At the r²SCAN level, Be2Ni3Si2 in R-3m shows a V/N of 10.4 Å³ per atom.

According to r²SCAN, Al2As4MgSi in Pmn21 has a shear modulus of elasticity of 38 GPa and a tensile modulus of 96 GPa.

According to r²SCAN, the (221) face of Be3Ni in Pm-3m (no spin) has a surface energy of 2.40 J/m2.

According to r2SCAN+U, O6Pt2Ti in Pnnm has a net magnetization of 0.00 μB/atom.

According to HSE06, on the structure from r2SCAN+U, of the electrons alone, at long wavelengths, La2NiO6Ti in P-1 has an optical index n of 2.220 and a n_max − n_min of 0.031.

According to HSE06, GeB2As4O11 in C2 has a calculated VBM–CBM gap of 4.90 eV.

According to r2SCAN+U, HfMn2O6 in P-31m has a compression modulus of 237 GPa.

According to HSE06, of the electrons alone, at long wavelengths, GeO16Si7 in P3121 has a n_max − n_min of 0.008 and an optical index n of 1.532.

At the r²SCAN level, Fe3Gd2Ni7 in Cmmm shows a compression modulus of 145 GPa.

According to HSE06, Mg3S4Zn in P3m1 has a V/N of 22.0 Å³ per atom.

According to r²SCAN, IrRe7 in P-3m1 has a volumetric mass density of 21.28 g cm⁻³, an E_compound − E_competing phases of 5 meV/atom, a cohesive energy of 7.60 eV/atom and an electronic DOS g(EF) of 0.72 per eV per atom.

At the HSE06+D3 level, BF3 in P63/m shows a net magnetization of 0.00 μB/atom.

At the r²SCAN level, Ti4BCS2 in P-3m1 (spin-orbit: if heavy) shows a phonon-limited resistivity at 300 K along the most conductive direction (r2SCAN, with any spin-orbit correction) of 24.02 μΩ-cm, a resistivity along the most resistive direction divided by that along the least resistive (r²SCAN, any spin-orbit correction included) of 2.07, a phonon contribution to the electrical resistivity at 77 K (Ziman formula) of 1.63 μΩ-cm, a phonon-limited TCR at 300 K (r2SCAN, including any SOC correction) of 0.460 % per K, a Drude momentum relaxation time of electrons at 300 K in r2SCAN, with any spin-orbit coupling correction included of 16.5 fs and an unscreened plasma frequency (r2SCAN, spin-orbit corrected where applicable) of 3.19 eV.

At the r²SCAN level, HoLi2Mg2N8W2Y in P1 shows a heat of formation of -1.19 eV/atom.

At the DD-RSH-CAM level, Al7BN8 in P3m1 shows a calculated VBM–CBM gap of 6.12 eV.

According to AMSET without the carriers' screening of phonons (r2SCAN's bands fitted to HSE06's, with spin-orbit coupling), HfN4Sr2Zr in R-3m (temperature: 300, bands: hse06, carriers: electrons, doping: 19) has a μe (AMSET, 300 K) of 258 cm2/V·s, an AMSET electron mobility along the second-best axis at 300 K of 255 cm2/V·s, a ratio of POP to total scattering rate for electrons in the pristine crystal at T = 300 K of 96 %, a Fröhlich scattering rate for electrons in the pristine material at 300 K of 21.8 per ps, a μe (n = 10¹⁹ cm⁻³, 300 K, AMSET) of 198 cm2/V·s and an electrical conductivity at an electron concentration of 10¹⁹ cm⁻³ and 300 K (AMSET) of 317 S/cm.

According to r²SCAN, the (11-20) face of CSi in P3m1 has a work function φ of 5.01 eV. In experiments on CSi (hexagonal (listed as wurtzite), P63mc), the work function is 4.4 eV.

At the r²SCAN level, Ca2O8Pt3 in R-3m shows a volumetric mass density of 7.67 g cm⁻³, an E_compound − E_competing phases of -19 meV/atom and a cohesive energy of 4.92 eV/atom.

According to r²SCAN, the (105) surface of CaNi2Si2 in I4/mmm (no spin) has a work function φ of 3.58 eV.

According to r²SCAN, Li2S3Ti in C2/m (remark: without LO-TO splitting) has a highest Γ-point phonon frequency of 388 cm-1.

According to r²SCAN, Y5Ga2Pb13 in Pm has a heat of formation of -0.37 eV/atom.

At the r²SCAN level, Ge2MoV2 in P4/mbm shows a compression modulus of 176 GPa.

At the r²SCAN level, Br3Li6Se4V in R3 (elements: Br and Se) shows an energy cost of the most favourable interchange of one bromine atom and one selenium atom of 1.66 eV.

At the the Bethe-Salpeter equation (on r2SCAN's bands) level, HNaO8P2Zn2 in P-1 shows a S1 exciton binding energy (BSE) of 1.047 eV, a ΔEST of 225.8 meV, a first bright exciton's oscillator strength in its most strongly absorbed polarisation of 0.4 per nm³, a total oscillator strength of the lowest bright exciton of 0.13 per nm³, an energy of the first non-dark singlet exciton relative to the lowest singlet of 112 meV and a first bright exciton energy above S1 of 296 meV.

At the r2SCANh level, rock-salt NSc shows a high-frequency dielectric constant ε∞ of 8.92, a frequency of the lowest Γ-point optical mode of 306 cm-1 and a highest phonon frequency at Γ with the non-analytical term correction of 684 cm-1. In the lab, NSc (Fm-3m) shows an electronic permittivity of 8.3 (film, spectroscopic ellipsometry).

According to Boltzmann equation in r2SCAN, antiperovskite BiNSr3 (temperature: 300) has a r2SCAN BTE lattice thermal conductivity at 300 K, averaged over x, y and z of 2.91 W m-1 K-1, a smallest principal value of the lattice thermal conductivity tensor at 300 K from the Boltzmann transport equation with r²SCAN of 2.91 W m-1 K-1, a r2SCAN Boltzmann-transport lattice thermal conductivity anisotropy (highest/lowest direction) at 300 K of 1.00, a r2SCAN BTE mode-averaged phonon linewidth normalized by frequency at 300 K of 3.30 % and a proportion of κL due to wave-like phonon tunnelling at 300 K (Boltzmann equation, r2SCAN) of 8.00 %.

According to r2SCAN with the gap of HSE06, with independent particles, HfTiO4 in Pca21 has a k (film, λ = 365 nm) of 0.00 and a film refractive index at 365 nm of 2.45.

At the r²SCAN level, the (11-20) face of O3ScTl in R3c shows an ionization potential (IP) of 6.63 eV.

At the r²SCAN level, BaGeHfO5 in C2/c shows a heat of formation of -2.98 eV/atom.

According to HSE06, keutschite (AgAsCu2S4) has a calculated VBM–CBM gap of 1.46 eV.

According to r2SCAN+DMFT at 600 K with a fixed double counting, Fe3Co2Ir3 in P4mm has a relative change in resistivity for a tenfold reduction in the assumed scattering rate of 14 %, a DMFT power factor in the paramagnetic state at 600 K of 0.0 μW/(cm K²) and an electron thermal conductivity at 600 K from dynamical mean-field theory of 23.7 W m-1 K-1.

At the r2SCAN+rVV10 level, O8PtS2 in C2/m shows a heat of formation of -1.07 eV/atom.